First-principles data

MgGeN2 (R3m)
functional: PBEsol
shear modulus (Hill average): 69.98 GPa
Young's modulus (Hill average): 179.8 GPa
elastic constant C11: 261.2 GPa
elastic constant C12: 94.07 GPa
elastic constant C13: 59.95 GPa

ilmenite-type MgSnO3 (R-3), -1.5% biaxial strain in the (0001) plane
functional: PBEsol
energy relative to the unstrained cell: 6.057 meV/atom
mean in-plane stress, positive in tension: -5.492 GPa

TaMo3S8 (Imm2), +1% uniaxial strain along [010], other dimensions held
functional: PBE+D3(BJ)
mean distance to the nearest neighbour: 2.411 Å
shortest distance from Mo to its first shell of neighbours: 2.408 Å
longest distance from Mo to its first shell of neighbours: 2.412 Å

MgZnO2 (R3m)
functional: PBEsol
remark: without LO-TO splitting
top optical phonon: 539 cm-1

NbP (I4_1md)
functional: PBE
lattice constant a: 3.342 Å
lattice constant c: 11.45 Å
density: 6.438 g/cm³
mean distance to the nearest neighbour: 2.542 Å
shortest distance from Nb to its first shell of neighbours: 2.542 Å
longest distance from Nb to its first shell of neighbours: 2.545 Å
expt.: a = 3.34, c = 11.408 Å (β), density = 6.5 g/cm³ (tetragonal, 298 K)

L12 PdCu3 (Pm-3m), +1% isotropic strain within the (001) plane
functional: WC+SOC
remark: doubtful
mean Fermi velocity: 6.855 10⁵ m/s

ZrMo2SnS8 (P2)
functional: rev-vdW-DF2
density of states within about 0.4 eV of the Fermi level: 0.533 states/eV per atom

TaTi3Si4 (Pmmm)
functional: PW91
remark: doubtful: it includes the strain energy of another functional's geometry
energy of formation: -0.43 eV/atom

Li2NbBiO6 (R3), +1.5% biaxial strain in the (0001) plane
functional: MACE-MPA-0 (machine-learned potential)
volume: 12.7 Å³/atom

NaSb2NbO6 (P4mm), under 1 GPa pressure
functional: rev-vdW-DF2
mean electron mass: 0.55 m_e

Mg2SnGeN4 (Pc), +0.75% isotropic strain within the (100) plane
functional: mBJ
calculated band gap: 2.87 eV

CdI2 (R-3m)
functional: rVV10
bulk modulus: 20 GPa
expt.: CdI2 (phase not stated): bulk modulus = 17.4 GPa

CsCl-type AuZn
functional: PBEsol
volume: 15.2 Å³/atom
expt.: volume = 15.48 Å³/atom (diffraction)

Mg2ZnO3 (P3m1), P3m1-type order, 33% pairs of dissimilar atoms
functional: r²SCAN
density: 3.800 g/cm³
mean distance to the nearest neighbour: 1.971 Å
lattice constant a: 3.268 Å
lattice constant c: 15.31 Å

D03 Fe3Ga (Fm-3m), moments aligned ferromagnetically
functional: PBEsol
lattice constant a: 5.668 Å
density: 8.652 g/cm³
mean distance to the nearest neighbour: 2.455 Å
expt.: Fe3Ga (Fm-3m): a = 5.812 Å

BaMgS2 (R-3m), using the SrMgS2 cell parameters
functional: GW (G₀W₀@PBE)
calculated smallest direct gap: 3.642 eV

tausonite (SrTiO3), starting from the Pm-3m structure
functional: MACE-MPA-0 (machine-learned potential)
energy of formation: -3.30 eV/atom
expt.: formation enthalpy = -398.9 kcal/mol

beta-MgCl2
functional: r2SCAN+D3(BJ)
remark: doubtful
lattice constant c: 5.828 Å
expt.: a = 3.641, c = 5.927 Å (diffraction)

Zr2TiC3 (P-3m1)
functional: PBE
volume: 12.1 Å³/atom

HgBa2CuO4 (P4/mmm), +1.5% isotropic strain within the (001) plane
functional: PBEsol
density of states within about 0.2 eV of the Fermi level: 0.094 states/eV per atom
energy relative to the unstrained cell: 3.863 meV/atom
mean in-plane stress, positive in tension: 2.445 GPa

wurtzite GaSb (P6_3mc), uniaxial [11-20] strain of -1.5%
functional: r²SCAN
remark: doubtful: the cell may not be fully relaxed
energy relative to the unstrained cell: 2.110 meV/atom
uniaxial stress, positive in tension: -1.318 GPa

Ba3Ti2O7 (Fmm2), +2% biaxial strain in the (001) plane
functional: rigid-ion Morse (force field)
remark: doubtful
energy relative to the unstrained cell: 9.386 meV/atom
mean in-plane stress, positive in tension: 5.069 GPa

Al3P2As (Imm2)
functional: GFN1-xTB (tight binding)
bulk modulus: 69 GPa

Mo2SeS3 (P3m1), -0.8% isotropic strain within the (0001) plane
functional: GFN1-xTB (tight binding)
remark: doubtful: it relaxed to a cell whose proportions differ from the given one's by over 8%
volume: 18.2 Å³/atom